Calculated properties

MgBe2Se3 (Cc), neutral Se vacancy (V_Se) by HSE -> change in net magnetic moment per vacancy 0.00 Bohr magnetons
ilmenite-type ZnTiO3 (R-3), (0001) surface by HSE06, as a correction to r²SCAN+rVV10 -> ionization energy (HSE06) 7.40 eV, hybrid-functional (HSE06) electron affinity at the most stable facet 2.65 eV
Ti5Cu3 (001) (P4/mmm) by r²SCAN -> DFT-r2SCAN adsorption energy of atomic fluorine -2.359 eV
ZnGaAsS (Pca21) by HSE06+D3 -> V/N 20.6 Å³/atom
Ti9In3O2 (C2/m) by r²SCAN -> V/N 15.7 Å³/atom
TiNiIr2 (P4/mmm) by r²SCAN -> compression modulus 281 GPa
Ni2GaO4 (Fd-3m), (310) surface by r²SCAN -> surface formation energy 1.48 J/m2
Cu2NiTeO6 (Ibca) by r²SCAN+U -> ρ_calc 6.24 g/cc, decomposition energy (negative if stable) 12 meV/atom
BaAg2GeS4 (100) (I-42m) by r²SCAN -> surface formation energy 0.36 J/m2
Y5CuTe4 (110) (I4/m) by r²SCAN+rVV10 -> surface formation energy 0.74 J/m2
ordered Hf0.75Ti0.25N (01-18) (R-3m) by r²SCAN -> DFT-r2SCAN adsorption energy of atomic hydrogen -0.73 eV, DFT-r2SCAN adsorption energy of atomic sulfur -2.53 eV, r²SCAN adsorption energy difference ΔE_H* − ΔE_S* 1.79 eV
PbTiO3 (R-3) by r²SCAN+U+rVV10 -> total magnetic moment per atom 0.00 Bohr magnetons per atom
Rb2CaCl4 (I4/mmm) by HSE -> calculated E_gap 6.27 eV
Cs2Sn2O3 (Pnma) by r²SCAN+rVV10 -> compression modulus 17 GPa
2H-tungsten disulphide (P63/mmc) by r²SCAN+rVV10 -> interlayer slip barrier per unit area 2.65 meV Å⁻², sliding energy barrier (higher value if there are two interlayer gaps) 2.65 meV Å⁻²
Nb2BeSi (P21/m) by r²SCAN -> ρ_calc 6.47 g/cc, decomposition energy (negative if stable) 131 meV/atom, cohesive energy 5.84 eV per atom, total density of states (TDOS) at EF 0.28 per eV per atom
Pr2C2Te (C2/c) by HSE -> V/N 22.9 Å³/atom
KPt3Ga2 (P6/mmm) by r²SCAN -> ρ_calc 11.51 g/cc, decomposition energy (negative if stable) -45 meV/atom, cohesive energy 4.56 eV per atom, total density of states (TDOS) at EF 0.33 per eV per atom
ZnAlON (Pmc21), (010) surface by r²SCAN+rVV10 -> electron affinity Eea calculated with a semilocal XC functional 3.65 eV, IE (semilocal DFT) 6.19 eV
La2Ni2Ag (Cmmm) by r²SCAN+rVV10 -> ΔHf -0.28 eV per atom
CaCuIn4 (112) (Cmcm) by RPBE (remark: relaxed again to a volume 9% larger than its try's) -> ΔE_H (RPBE) -0.01 eV
Ca7Zn24PtO32 (1-11) (P1) by r²SCAN -> surface formation energy 0.81 J/m2
ZrNbO4F (Cc) by HSEsol -> calculated E_gap 4.66 eV
TbTeI (Pmmn) by HSE06+D3 -> V/N 36.0 Å³/atom
ScTiP (Pnma) by r²SCAN+rVV10 -> total magnetic moment per atom 0.00 Bohr magnetons per atom
ordered Cr2Ta1.875Nb0.125O11 (R3m) by r²SCAN+rVV10 -> V/N 14.0 Å³/atom
Ba3Cr2S6 (R-3c) by HSE -> calculated E_gap 2.11 eV
SiTe (Cmc21), (010) surface by band alignment in G0W0 (on r²SCAN's bands) -> quasiparticle ionisation energy (IE) from G_0W_0 5.31 eV, E_vac − E_CBM (G_0W_0) 4.13 eV, conduction-band margin for H₂ generation at pH 7 from one-shot GW -0.10 eV, hole driving force for water oxidation (G0W0, pH 7) 0.06 eV, lower of the G0W0 driving forces for HER and OER on the most stable facet at pH 7 -0.10 eV
Cu4GeS4 (P21/c) by HSE -> ΔHf -0.38 eV per atom
Al2Sn(BO3)2F2 (I41/amd) by HSE -> V/N 13.9 Å³/atom; vs lab value: volume 13.78 Å³/atom (296 K, diffraction)
Mn5Co6Al (P-3m1) by r²SCAN -> ρ_calc 7.95 g/cc, decomposition energy (negative if stable) 52 meV/atom, cohesive energy 4.20 eV per atom, total density of states (TDOS) at EF 0.54 per eV per atom
HgBe2Te3 (Cc) by HSE -> calculated direct band gap 2.29 eV